Computed values

Compound, Space group, Case, Theory, Remark, Result, experiment
rhombohedral double perovskite Ba2BiSbO6, -, constrained to the Sr2BiSbO6 lattice, PBEsol, -, lowest optical phonon at the zone centre (negative if imaginary) 51.85 cm⁻¹, -
Pd5Sn, R32, -, PBEsol, -, volume 15 Å³ per atom, -
ordered GaP0.5Sb0.5, P3m1, uniaxial strain ∥ [1-100]: +0.5%, mBEEF, -, density of states within about 0.2 eV of the Fermi level 0.026 states/eV per atom, -
Ca2TiPtO6, I4/m, -, HSE06, -, computed band gap 2.6 eV, -
Ca2PtGaO6, R-3, -, PBEsol, -, bulk modulus 172 GPa, -
Ba2TlVO6, I4/m, constrained to the Ba2TlNbO6 lattice, PBEsol, -, mean distance to the nearest neighbour 2.129 Å; mean distance from the V site to its 6 nearest neighbours 1.908 Å, -
Li2Al2Se3Te, C2, -, AM05, -, computed band gap 2.6 eV, -
V2Mn, I4/mmm, (110) in-plane biaxial strain of -1.5%, r2SCAN, without LO-TO splitting, highest zone-center phonon frequency 379 cm⁻¹, -
Mg3Ni2Pd4Sb3, Imm2, -, PBEsol, -, bulk modulus 121 GPa, -
KAsF6, R-3, uniaxial strain ∥ [0001]: +3%, PBEsol, -, volume 15 Å³ per atom, "unstrained KAsF6 (R-3): volume 14.17 Å³/atom (291 K, diffraction)"
IrCuAl3, I4mm, -, r2SCAN, -, formation energy -0.5 eV per atom, -
Al5N2P2Sb, R3m, uniaxial strain ∥ [11-20]: +1.5%, r2SCAN, without LO-TO splitting, highest zone-center phonon frequency 724 cm⁻¹, -
AgSO4, P-1, (010) in-plane biaxial strain of -1.5%, r2SCAN, -, lattice constant a 4.641 Å; lattice constant b 4.788 Å; lattice constant c 8.090 Å; density 4.173 g/cm³; mean distance to the nearest neighbour 1.591 Å; shortest distance from S to its first shell of neighbours 1.474 Å, -
Mg2ScZn, P4mm, -, WC, doubtful, mean Fermi velocity 3.873 10⁵ m/s, -
Hf2ZrGa3Al6, Fmmm, (001) in-plane biaxial strain of +1.6%, PET-MAD-S 1.6 (machine-learned potential), without LO-TO splitting, highest zone-center phonon frequency 312 cm⁻¹, -
PdAuSn4, P4/mmm, -, MACE-MPA-0 (machine-learned potential), -, bulk modulus 71 GPa, -